HSE06@PBE predicts that SnGeS2 (space group P21/m, #11) has a theoretical band gap of 1.29 eV.

DFT-HSE06 gives a two-dimensional crystal of HfPt3Se4Te4 (space group P3m1, #156) (1 monolayer) a theoretical band gap of 0.87 eV.

DFT-PBE predicts that a (100) slab of D022 VNi3 (space group I4/mmm, #139) (7.0 Å slab) has a theoretical band gap of 0.00 eV.

HSE06@PBE predicts that SiC3 (space group R3m, #160) has a theoretical band gap of 2.37 eV.

DFT-PBE predicts that a (11-20) slab of intermetallic Zr2IrAuSn2 (space group R3m, #160) (4.5 Å slab) has a theoretical band gap of 0.16 eV.

HSE06@PBE gives vacancy-ordered double perovskite cesium hexachlorostannate a theoretical band gap of 3.99 eV. Measurements on it find a band gap of 3.9 eV (vacancy-ordered double perovskite).

DFT-r2SCAN predicts that Ta2CP (space group P4/mmm, #123) has a theoretical band gap of 0.00 eV.

DFT (LDA) gives a two-dimensional crystal of indium(I) iodide (space group Cmcm, #63) (1 monolayer) a theoretical band gap of 2.17 eV.

HSE06@PBE gives a (10-10) slab of cinnabar mercury telluride (space group P3121, #152) (6.5 Å slab) a theoretical band gap of 1.05 eV. As measured, bulk HgTe (zincblende, F-43m) has a band gap of 0.0 eV (298 K, zero-gap, direct).

DFT-PBE gives Ti2Mo2CN (space group I-4m2) a theoretical band gap of 0.00 eV.

DFT-PBEsol gives Cd6Se5S (space group P31m, #157) a theoretical band gap of 0.61 eV.

DFT-PBE gives a (101) slab of hafnium tungsten oxide (HfWO4) (space group P4/mmm, #123) (5.8 Å slab) a theoretical band gap of 0.00 eV.

DFT-r2SCAN predicts that a (010) slab of Pb4SnS3Te2 (space group I4mm, #107) (9.3 Å slab) has a theoretical band gap of 0.56 eV.

SCC-DFTB (tight binding) gives the (0001) surface of hcp Ag (space group P63/mmc) (21.1 Å film) a theoretical band gap of 0.00 eV. As measured, bulk Ag (Fm-3m) has a band gap of 0 eV (a metal, no gap).

DFT-r2SCAN predicts that α-quartz germanium dioxide (space group P3221, #154) has a theoretical band gap of 3.86 eV. Experimentally, it has a band gap of 6.6 eV (hexagonal, quartz type).

DFT (LDA) gives InAlO3 (space group R32) a theoretical band gap of 2.22 eV.

HSEsol gives a two-dimensional crystal of Bi3SbSeTe5 (space group Cm, #8) (N = 2 layers) a theoretical band gap of 0.86 eV.

optB86b-vdW gives a (100) slab of cobalt zirconium silicide (Co2ZrSi2) (space group I4/mmm, #139) (5.6 Å slab) a theoretical band gap of 0.00 eV.

HSE06@PBE predicts that a (0001) slab of corundum-type gallium oxide (4.5 Å slab) has a theoretical band gap of 4.11 eV. Measurements on bulk Ga2O3 (α, corundum, R-3c) find a band gap of 5.1 eV.

DFT-r2SCAN predicts that tin silicide (SnSi2) (space group Imm2, #44) has a theoretical band gap of 0.46 eV.

optB88-vdW gives Ge2BiSb3Te4Se4 (space group Cm, #8) (remark: doubtful: so small a gap may close between the k-points) a theoretical band gap of 0.05 eV.

DFT-PBE predicts that a (111) slab of L12 TaIr3 (space group Pm-3m, #221) (6.8 Å slab) has a theoretical band gap of 0.00 eV.

DFT-HSE06 predicts that TiGeO4 (space group Cmmm, #65) has a theoretical band gap of 2.90 eV.

DFT-PBE gives a (010) slab of BeZn2S2Se (space group Imm2, #44) (5.6 Å slab) a theoretical band gap of 2.35 eV.